Simulation summary

According to DFT-r2SCAN, GeSeS (space group P4/mbm) has a volume of 21.0 Å³ per atom. At the MACE-MPA-0 (machine-learned potential) level, MgSiO3 (space group P21/c) ((100) plane strained biaxially by +3%) shows a volume of 11.5 Å³ per atom. When unstrained MgSiO3 (Pbca) is measured, the volume is 10.43 Å³/atom (diffraction). At the rVV10 level, TaPt3Se8 (space group C2/m) shows a volume of 22.8 Å³ per atom. According to MACE-MPA-0 (machine-learned potential), MnCu4S5 (space group I-4) ((001) plane strained biaxially by -2%) has a volume of 17.8 Å³ per atom.